| compound | space group | system | experiment | method | result |
|---|---|---|---|---|---|
| rhombohedral CdZnTe2 | #160 | under 2 GPa | - | bond-order (force field) | min. optical phonon freq. at Γ (imag. as negative) 61.99 1/cm |
| rhombohedral Li2TaNbSe6 | #148 | - | - | SevenNet-l3i5 (machine-learned potential) | G_H 24.77 GPa; Hill Young's modulus E_H 63.37 GPa; elastic stiffness constant C11 69.53 GPa; elastic stiffness constant C12 23.58 GPa; elastic stiffness constant C13 41.68 GPa; elastic stiffness constant C33 92.23 GPa |
| Cr5Tl2Sn | F222 | - | - | DFT (PBE) | lattice parameter a 5.341 Å; b-axis lattice constant 14.72 Å; unit-cell edge length c 15.06 Å |
| Zn2SSe | P3m1 | +0.75% biaxial strain in the (0001) plane | - | DFT (LDA) | calculated energy band gap 1.5 eV |
| monoclinic ZrTi4N5 | #12 | uniaxial strain ε = -2% along [010] | - | GFN1-xTB (tight binding) | strain energy per atom 3.378 meV/atom; applied uniaxial stress (σ > 0 for tension) -7.060 GPa |
| Mg2NiAs2O8 | P21/c | - | - | DFT (r2SCAN) | magnetization M 0.0 μ_B/atom |
| 4H-silicon | - | - | Si (Fd-3m): volume = 20.02 Å³/atom (diffraction) | PET-OMAD-S (machine-learned potential) | atomic volume 20 Å^3/atom |
| orthorhombic Cu5NiSn2 | #38 | - | - | DFT (PBEsol) | lattice parameter a 4.251 Å; b-axis lattice constant 5.394 Å; unit-cell edge length c 9.473 Å; ρ 9.384 g/cc; average nearest-neighbor distance 2.573 Å; shortest bond length from Cu to its first coordination sphere 2.525 Å |